When iron cobalt boride (FeCoB2) (#38) is calculated with DFT (PBEsol), the magnetic moment is 0.16 μB/atom.

We ran MS1 on Cr2FePtNi2 (P4mm) and found that its magnetic moment is 0.95 μB/atom.

When Co4PtNi (Pmm2) is calculated with HSE06 hybrid DFT, the magnetic moment is 1.57 μB/atom.

When LaY2Co4Pb2 intermetallic (#12) (cell parameters taken from LaY2Co4Ga2) is calculated with DFT (PBEsol), the magnetic moment is 0.07 μB/atom.

We ran DFT (PBEsol) on titanium cobalt germanide (TiCoGe) (#189) and found that its magnetic moment is 0.04 μB/atom.

When thallium nickel aluminum fluoride (TlNiAlF6) (#149) ((0001) plane strained biaxially by +3.6%, remaining dimensions unchanged) is calculated with mBJ, the magnetic moment is 0.22 μB/atom.

We ran DFT (PBEsol) on praseodymium oxyselenide (Pr2O2Se) (#164) (cell parameters taken from Pr2O2S) and found that its magnetic moment is 0.80 μB/atom.

When PuAl2 (P6/mmm) is calculated with r2SCAN+SOC (remark: not the ground state), the magnetic moment is 1.66 μB/atom.

When FeCuSi (Cmcm) (at 8 GPa) is calculated with HISS, the magnetic moment is 0.00 μB/atom.

When yttrium manganese tin silicide (YMn2SnSi) (#107) (+2% uniaxial strain parallel to [110]) is calculated with r2SCAN meta-GGA, the magnetic moment is 0.00 μB/atom.

We ran PBEsol+SOC on lanthanum iron telluride (La2FeTe) (#166) (cell parameters taken from La2GaTe) and found that its magnetic moment is 0.32 μB/atom.

When magnesium copper fluoride (MgCu2F6) (#162) is calculated with r2SCAN+SOC, the magnetic moment is 0.22 μB/atom.

We ran LDA+U on Br1 Cs2 F6 Fe1 (#139) (-1.2% uniaxial strain parallel to [110]) and found that its magnetic moment is 0.50 μB/atom.

We ran r2SCAN meta-GGA on Ti3Co5Al2 intermetallic (#123) ((001) plane strained biaxially by +2.4%, remaining dimensions unchanged) (remark: doubtful) and found that its magnetic moment is 0.32 μB/atom.

When Fe6GaCd intermetallic (#123) (cell parameters taken from Fe6GaIn) is calculated with LAK, the magnetic moment is 1.97 μB/atom.

We ran DFT (PBEsol) on SbNiF6 (R-3) (at 3 GPa) and found that its magnetic moment is 0.16 μB/atom.

We ran r2SCAN meta-GGA on strontium cobalt aluminum oxide (SrCoAlO6) (#163) (cell parameters taken from SrCoGaO6) (remark: doubtful: two programs disagree under PBEsol) and found that its magnetic moment is 0.44 μB/atom.

When Ru4Co2PtNi (Amm2) is calculated with DFT-LDA, the magnetic moment is 0.34 μB/atom.

When B1 C3 Co2 (#69) is calculated with HSE12s (remark: doubtful: it relaxed to a cell whose proportions differ from the given one's by over 8%), the magnetic moment is 0.58 μB/atom.

When VCr2CoRh4 intermetallic (#139) (external pressure of 6 GPa) is calculated with DFT (PBEsol) (remark: doubtful: the k-mesh, or the interpolation on it, may be too coarse), the magnetic moment is 0.17 μB/atom.

When Ni2AgCu5 (C2/m) (-1% biaxial strain in the (010) plane) is calculated with DFT (PBEsol), the magnetic moment is 0.03 μB/atom.

When CoRu3Ni3 intermetallic (#44) is calculated with r2SCAN meta-GGA, the magnetic moment is 0.52 μB/atom.

When body-centered cubic metallic rhodium is calculated with r2SCAN-L (remark: doubtful), the magnetic moment is 0.59 μB/atom.

When RuCo3Ag (R3m) (at 2 GPa) is calculated with TM, the magnetic moment is 1.14 μB/atom.

When barium iron tin oxide (Ba3FeSn2O9) (#164) (external pressure of 2.5 GPa) is calculated with r2SCAN meta-GGA, the magnetic moment is 0.27 μB/atom.

We ran HSE12s on SrCo3 intermetallic (#166) and found that its magnetic moment is 1.45 μB/atom.

When dicobalt boride (Co2B) (#194) is calculated with DFT (PBEsol), the magnetic moment is 0.46 μB/atom. In the lab, Co2B (I4/mcm) shows a net moment of 0.54 μB/atom (at a low temperature, by magnetometry, on a single crystal).

When ordered NbVRuAl0.75Ga0.25 (#215) (cell parameters taken from Nb4Mn4Ru4Al3Ga) is calculated with MS-PBEl, the magnetic moment is 0.74 μB/atom.

When CrPt12Zn3 intermetallic (#123) (ε_biax = -0.5% in the (001) plane) is calculated with LDA (VWN), the magnetic moment is 0.13 μB/atom.

We ran TASK on rubidium iridium sulfide (Rb4IrS4) (#12) (cell parameters taken from Cs4IrS4) and found that its magnetic moment is 0.33 μB/atom.

When cupric pyrophosphate (Cu2P2O7) (#14) is calculated with HSE06 hybrid DFT, the magnetic moment is 0.18 μB/atom.

When CoRuAl intermetallic (#156) (cell parameters taken from CoAgAl) is calculated with HSE06 hybrid DFT (remark: doubtful: the cell isn't fully relaxed), the magnetic moment is 0.81 μB/atom.